First-principles data

DFT (r2SCAN) run on CuGeAs [F-43m] (remark: without LO-TO splitting) finished: ω_max(Γ) = 148 cm⁻¹
DFT (r2SCAN) run on Ga2AlSbAs2 [Cm], -1% biaxial strain in the (001) plane finished: longest center-to-vertex distance in the Al coordination polyhedron = 2.659 Å, lattice strain perpendicular to the (001) planes = 0.730 %
DFT-LDA run on Hf3ZrO8 [Pmm2], +1% uniaxial strain along [001], other dimensions held finished: m_e* = 0.92 m_e
DFT (PBEsol) run on WRe [Pm-3m], at 16 GPa finished: atomic volume = 14.5 Å^3/atom
PET-OMAD-S (machine-learned potential) run on YRh3C [Pm-3m], +3% uniaxial strain along [111] finished: strain-induced change in total energy = 7.690 meV/atom, uniaxial stress (+ tensile, − compressive) = 5.914 GPa
DFT (PBEsol) run on Sr2ZrSnO6 [Fm-3m] finished: VRH Poisson's ratio = 0.262, v_L (polycrystal) = 6.999 km/s, transverse wave speed c_T in a polycrystalline solid = 3.975 km/s, Debye temperature Θ_D from the average sound velocity = 549.2 K
SevenNet-0 (machine-learned potential) run on SnSi7 [P-4m2], on the lattice of GeSi7 finished: C44 = 46.18 GPa, VRH Poisson's ratio = 0.326, v_L (polycrystal) = 7.069 km/s, transverse wave speed c_T in a polycrystalline solid = 3.591 km/s, Debye temperature Θ_D from the average sound velocity = 436.0 K
GW (G0W0@PBEsol) run on AlB3N4 [P-43m], +1.5% uniaxial strain along [111] finished: calculated band gap = 5.05 eV
DFT (PBE) run on As2S3, free-standing 2D crystal finished: harmonic average of the effective mass of holes over crystal directions = 0.644 m_e
DFT (PBEsol) run on Hf2TiVO8 [Cm], -0.75% uniaxial strain along [001] (remark: doubtful) finished: harmonic average of the effective mass of holes over crystal directions = 5.971 m_e
MS2 run on AgCuSn2 [P-3m1] finished: D(E) averaged from about 0.4 eV below to about 0.4 eV above E_F = 0.330 states/eV per atom
rigid-ion Morse (force field) run on Mg2ZrTiO6 [P4/mmm] finished: C44 = 72.19 GPa, VRH Poisson's ratio = 0.275, v_L (polycrystal) = 8.945 km/s, transverse wave speed c_T in a polycrystalline solid = 4.981 km/s, Debye temperature Θ_D from the average sound velocity = 710.6 K
DFT (r2SCAN) run on karrooite (MgTi2O5) [Cmcm], +2% biaxial strain in the (100) plane finished: longest center-to-vertex distance in the O coordination polyhedron = 2.245 Å, lattice strain perpendicular to the (100) planes = -1.595 %
DFT (PBEsol) run on RhCo [P-6m2], +1.2% biaxial strain in the (10-10) plane finished: D(E) averaged from about 0.2 eV below to about 0.2 eV above E_F = 1.173 states/eV per atom, mean Fermi velocity ⟨v_F⟩ = 3.459 10⁵ m/s, spin polarization P close to the Fermi level = -11.07 %, largest on-site spin moment = 1.921 Bohr magnetons, strain-induced change in total energy = 4.789 meV/atom, average of the two in-plane principal stresses (tension taken as positive) = 5.361 GPa
DFT (PBE) run on As2Te3, sheet, -1.5% uniaxial strain along a shortest lattice vector finished: valence band maximum below the vacuum level = 4.53 eV
hybrid DFT (HSE06) run on GeSnSe4, free-standing 2D crystal (remark: doubtful: the step to a band edge, which was taken from another method's bands, may not hold here) finished: valence band maximum below the vacuum level = 6.19 eV
DFT (PBEsol) run on AuCuSn2 [P-3m1] finished: a-axis lattice constant = 4.230 Å, unit cell dimension c = 15.78 Å, D_calc = 10.14 g/cm³, average distance from each atom to its closest neighbor = 2.658 Å, shortest bond length from Au to its first coordination sphere = 2.610 Å, longest center-to-vertex distance in the Au coordination polyhedron = 2.843 Å
DFT (PBEsol) run on NiMo [P4/mmm] finished: D(E) averaged from about 0.2 eV below to about 0.2 eV above E_F = 1.053 states/eV per atom, mean Fermi velocity ⟨v_F⟩ = 3.951 10⁵ m/s, Voigt–Reuss–Hill shear modulus = 101.1 GPa, Young's modulus (Voigt–Reuss–Hill average) = 268.8 GPa, C11 = 465.2 GPa, C12 = 109.9 GPa
DFT (PBEsol) run on Al5BP6 [Cm], on the lattice of Ga5BP6 finished: average distance from each atom to its closest neighbor = 2.187 Å, average Al-site bond length (4 nearest neighbors) = 2.350 Å
PBEsol+D3(BJ) run on beta-Si3N4, -3% uniaxial strain along [1-100], other dimensions held finished: calculated smallest valence-to-conduction band gap at the same k-point = 4.358 eV; vs measured: unstrained Si3N4 (cubic spinel, Fd-3m): band gap 4.8 eV (powder, soft X-ray absorption and emission spectroscopy)
LAK run on Mo [Im-3m] finished: D(E) averaged from about 0.2 eV below to about 0.2 eV above E_F = 0.528 states/eV per atom, mean Fermi velocity ⟨v_F⟩ = 8.496 10⁵ m/s, free-carrier plasma energy averaged over all directions = 8.472 eV, (ρλ)_avg over directions = 6.514 10⁻¹⁶ Ω m²; vs measured: plasma energy 7.2 eV (295 K, Drude fit); Mo (Im-3m): product of resistivity and mean free path 7.7 10⁻¹⁶ Ω m² (film, 295 K, by Fuchs' model, Fuchs-Sondheimer fit of resistivity against thickness)
DFT (PBEsol) run on In5P3Sb2 [I-4m2] finished: Voigt–Reuss–Hill shear modulus = 25.67 GPa, Young's modulus (Voigt–Reuss–Hill average) = 66.64 GPa, C11 = 95.56 GPa, C12 = 26.69 GPa, C13 = 43.26 GPa, C33 = 77.47 GPa
SevenNet-l3i5 (machine-learned potential) run on B1 SrS finished: Voigt–Reuss–Hill shear modulus = 26.32 GPa, Young's modulus (Voigt–Reuss–Hill average) = 66.70 GPa, C11 = 97.84 GPa, C12 = 22.66 GPa, C44 = 20.67 GPa, VRH Poisson's ratio = 0.267
DFT-LDA run on CsCl-type CsAu [Pm-3m], +2.4% uniaxial strain along [001] finished: strain-induced change in total energy = 0.729 meV/atom, uniaxial stress (+ tensile, − compressive) = 0.306 GPa
DFT (PBE) run on TaS2, sheet, +4% biaxial strain in its plane (remark: without LO-TO splitting) finished: ω_max(Γ) = 376 cm⁻¹
GFN1-xTB (tight binding) run on Si4GeSn3 [P2] (remark: without LO-TO splitting) finished: ω_max(Γ) = 452 cm⁻¹
DFT (PBEsol) run on HfZr3Si4 [Pm] finished: D(E) averaged from about 0.2 eV below to about 0.2 eV above E_F = 0.256 states/eV per atom
PET-OMAD-S (machine-learned potential) run on MgCu2SnSe4 [C2/m] (remark: doubtful: it relaxed to a cell whose proportions differ from the given one's by over 8%) finished: lowest q = 0 optical phonon frequency ν_opt (minus sign if imaginary) = 63.51 cm⁻¹
DFT (PBEsol) run on InSi2TaO8 [I-4m2] finished: heat of formation = -2.61 eV atom⁻¹
PBE+D3(BJ) run on AuAgO8Br2 [R3m] (remark: doubtful) finished: heat of formation = 0.43 eV atom⁻¹
DFT (PBEsol) run on La2FeSnS6 [Fm-3m] finished: calculated band gap = 0.00 eV
DFT-LDA run on Co3Sn2S2 [R-3m], -3% biaxial strain in the (11-20) plane finished: net magnetization = 0.07 μB/atom; vs measured: unstrained Co3Sn2S2 (R-3m): saturation moment per atom 0.1243 μB (powder, magnetisation)